Computed values

Task: estimate the DFT-PBE result for intermetallic Hf2NiGa8 (P4/mmm, #123).
Answer: formation enthalpy -0.34 eV per atom

Q: What does PET-OMat-S (machine-learned potential) give for Al3B5P8 (P3m1, #156) (remark: doubtful: it includes the strain energy of another functional's geometry)?
A: The formation enthalpy is 0.03 eV per atom.

Q: What does DFT-PBEsol give for Nb4C3Al (P63/mmc)?
A: The formation enthalpy is -0.66 eV per atom.

Q: What does MACE-MPA-0 (machine-learned potential) give for intermetallic CoFePt6 (I4/mmm, #139)?
A: The formation enthalpy is -0.13 eV per atom.

Task: estimate the SevenNet-l3i5+D3(BJ) (machine-learned potential) result for hafnium titanate (P2/c, #13).
Answer: formation enthalpy -3.31 eV per atom
Experiment gives HfTiO4 (orthorhombic alpha-PbO2 type, disordered, Pbcn) a formation enthalpy of -2034 kJ/mol (powder, 298 K, oxide-melt solution calorimetry with tabulated oxide enthalpies).

Q: What does DFT-r2SCAN give for Hf2Pt2S7Se (Cm, #8)?
A: The formation enthalpy is -1.03 eV per atom.

Q: What does PET-OMat-S (machine-learned potential) give for SnSi4Ge5 (R3m)?
A: The formation enthalpy is 0.06 eV per atom.

Task: estimate the DFT-r2SCAN result for LiAlSbNbO6 (Pm) (remark: doubtful: it includes the strain energy of another functional's geometry).
Answer: formation enthalpy -2.43 eV per atom

Q: What does MACE-MPA-0 (machine-learned potential) give for ZrVN2 (P4/mmm) (remark: not the ground state)?
A: The formation enthalpy is -1.30 eV per atom.

Q: What does MS2 give for Sr2TiPbO6 (Amm2)?
A: The formation enthalpy is -2.54 eV per atom.

Q: What does DFT-PBE give for ZrSiC2 (P3m1) (P3m1 order with 38% unlike pairs) (remark: doubtful: it includes the strain energy of another functional's geometry)?
A: The formation enthalpy is -0.04 eV per atom.

Task: estimate the DFT-r2SCAN result for the sodium scandium hafnium oxide NaScHf2O6 (Amm2, #38).
Answer: formation enthalpy -3.41 eV per atom

Task: estimate the PET-OMat-S (machine-learned potential) result for VN (P63/mmc).
Answer: formation enthalpy -1.10 eV per atom
Experiment gives VN (Fm-3m) a formation enthalpy of -217.2 kJ/mol (298 K).

Task: estimate the DFT-PBE result for WSO6 (P4212) (remark: doubtful: it includes the strain energy of another functional's geometry).
Answer: formation enthalpy -1.12 eV per atom

Task: estimate the TPSS result for the lead hafnium titanium oxide Pb3Hf2TiO9 (Pm, #6).
Answer: formation enthalpy -2.55 eV per atom

Task: estimate the r2SCAN+rVV10 result for Si2CO2 (I-4m2, #119).
Answer: formation enthalpy -1.76 eV per atom